Computed values

formula; space group; case; method; average volume per atom [Å3/atom]; observed
wurtz-stannite CdAg2SiS4; -; +1.6% (010) biaxial strain; DFT-r2SCAN; 22.5; -
SnZnSeO6; P312, no. 149; -; DFT-r2SCAN; 11.0; -
NiYP2; I-4m2, no. 119; -; PET-OMat-S (machine-learned potential); 16.7; -
ZrRuTe; F-43m; +1.6% uniaxial strain along [111]; DFT-r2SCAN; 20.9; -
ordered Ta1.5Nb2.5Pt; Amm2, no. 38; -; MACE-MPA-0 (machine-learned potential); 17.6; -
Sc2C; P-3m1; +1% biaxial strain in the (0001) plane; MS-PBEl; 18.8; -
NbK3O4; I4/mmm, no. 139; -; DFT-HSE06; 16.2; -
AlGa2AsSb2; Imm2, no. 44; -; DFT-r2SCAN; 26.8; -
ordered PbGe0.2Sn0.8; I-4m2, no. 119; pressurized to 4 GPa; PET-OMat-S (machine-learned potential); 35.0; -
CdAs2; I4122, no. 98; pressurized to 3 GPa; DFT (LDA); 22.4; -
SnPtS4; P-3m1; at 2 GPa; r²SCAN+rVV10; 19.8; -
Zn4Cu2Fe; I4/mmm, no. 139; -; PET-OMat-S (machine-learned potential); 14.3; -
Sn3Ni2Cu4Sb3; R32, no. 155; +1% (11-20) biaxial strain; DFT-r2SCAN; 18.4; -
K4H2ClBr; P2/m, no. 10; -; DFT (LDA); 25.7; -
cooperite (PtS); -; -; DFT-PBEsol; 18.3; volume = 18.36 Å³/atom (diffraction)
Pb5C2Ge3; R3m, no. 160; pressurized to 4 GPa; optB86b-vdW; 25.4; -
Tl3BO3; P63/m, no. 176; -; DFT (LDA); 18.7; volume = 20.09 Å³/atom (diffraction)
Hg4MgSTe4; Imm2, no. 44; -1% uniaxial strain parallel to [001]; PBEsol+D3; 31.1; -
Sn4AgAu; P2/m, no. 10; -; DFT-HSE06; 25.4; -
AlFeGe; P4/nmm, no. 129; -; DFT-PBEsol; 14.0; -
GaHfCa; P4/nmm, no. 129; -; DFT-r2SCAN; 25.1; -
SnTlRh2Ca; I4mm, no. 107; pressurized to 5 GPa; HSE12s; 20.9; -
O3-CoO2; -; -; r²SCAN+D3(BJ); 9.8; CoO2 (Cm): volume = 10.12 Å³/atom (diffraction)
Sn3PdSr2; Cm, no. 8; -; DFT-PBEsol; 26.8; -